Within r2SCAN+SOC, the (101) rutile SnO<sub>2</sub> surface (10.7 Å thick) (remark: doubtful: it includes the strain energy of another functional's geometry) is found to have a specific surface energy of 1.73 J/m^2.
Measurements on SrTe (Fm-3m) find a smallest direct gap of 3.6 eV (optical spectroscopy). SrTe (P63/mmc) was studied in HISS+SOC, where its calculated band gap E<sub>g</sub> equals 2.61 eV.
A neutral F vacancy in Sr2ScO3F (P4/nmm) (28-atom cell, from the pure elements) was studied in r2SCAN meta-GGA, where its formation enthalpy equals 6.55 eV.
Within r2SCAN meta-GGA, the Al<sub>Si</sub> defect in Ti<sub>4</sub>Si<sub>2</sub>CN (P-3m1, No. 164) (substitution level 1/8) is found to have a ΔE<sub>sub</sub> of 0.16 eV.
The V<sub>N</sub><sup>0</sup> defect (site 3 of 7) in Sc<sub>4</sub>Al<sub>3</sub>N<sub>7</sub> (Cm, No. 8) (42-atom host supercell) was studied in HSE06 hybrid DFT, where its calculated maximum gap around the Fermi energy equals 0.830 eV and its calculated occupied-unoccupied gap equals 0.000 eV.
Within HSEsol, Ba<sub>8</sub>Pt<sub>3</sub>S (R-3m, No. 166) is found to have a second-order elastic constant C<sub>33</sub> of 21.11 GPa, a second-order elastic constant C<sub>44</sub> of 3.51 GPa and an isotropic Poisson ratio (VRH) of 0.317.
Within r2SCAN+rVV10, PbSn<sub>3</sub>S<sub>4</sub> (Pm, No. 6) is found to have a cell parameter a of 6.224 Å, a lattice parameter b of 4.073 Å, a unit cell dimension c of 8.330 Å, a mass per unit volume of 5.844 g/cm³, an average distance from each atom to its closest neighbor of 2.622 Å and a mean nearest-neighbour distance of S of 2.612 Å.
the (100) HfTi<sub>2</sub>O surface (Cmmm, No. 65) (4.6 Å thick) was studied in HSEsol+SOC, where its density of states within about 0.2 eV of the Fermi energy equals 0.325 states/eV per atom.